Computed values

r2SCAN+rVV10 run on Hg3 S4 Tl2 (space group C2) finished: D_calc = 7.32 g cm⁻³, formation energy with respect to competing phases = 80 meV atom⁻¹, energy of cohesion = 2.37 eV/atom
r2SCAN run on Cr3 I4 Li3 Te4 (space group R3m) (remark: the magnetic order is undecided) finished: FM stabilisation energy against the most favourable competing order = 0.0 meV per magnetic atom
r2SCAN run on CoNi4B5 (space group Cmcm) finished: D_calc = 7.37 g cm⁻³, formation energy with respect to competing phases = 1 meV atom⁻¹, energy of cohesion = 5.68 eV/atom, DOS at EF = 0.32 per eV per atom
PBEsol run on CaFeO3 (calcium ferrate(IV)) (space group Im-3) finished: maximum local magnetic moment = 2.44 μB, spontaneous magnetization = 0.73 T, abs((N_↑ − N_↓)/(N_↑ + N_↓)) at EF = 24 %, FM stabilisation energy against the most favourable competing order = 18 meV per magnetic atom [measured: CaFeO3 (Pnma): ordered moment 3.5 μB (for Fe, the larger of two Fe moments, in a spiral model, at 15 K, by neutron diffraction, on a powder)]
HSE06 run on Se5 Te4 (space group C2) finished: calculated band gap Eg = 1.1 eV
r2SCAN run on Fe5 Zr1 (space group F-43m) finished: net magnetization = 2.0 Bohr magnetons per atom
r2SCAN+rVV10 run on Al1 O8 Re1 W1 (space group P3m1) finished: ΔEf = -2.3 eV/atom
r2SCAN+U run on F6 Fe1 Li1 Rb2 (space group P-3m1) finished: atomic volume = 15 Å3/atom [measured: F6 Fe1 Li1 Rb2 (R-3m): volume 14.37 Å³/atom (diffraction)]
a learned potential, which relaxed it where DFT didn't run on Mn4 O7 Y2 (space group P-1) finished: V (MLIP-relaxed) = 12.85 Å3/atom, MLIP formation energy of the MLIP-relaxed structure = -2.694 eV/atom, distance to the convex hull for the structure optimised solely with a machine-learnt potential = 96 meV atom⁻¹
r2SCAN+U run on F7 Fe2 (space group Imma) finished: net magnetization = 0.1 Bohr magnetons per atom
r2SCAN+U+rVV10 run on LiNiBr3 (space group R3c) finished: atomic volume = 22 Å3/atom
PBE run on elpasolite Cs2KInF6 (space group Fm-3m) finished: calculated band gap Eg = 5.5 eV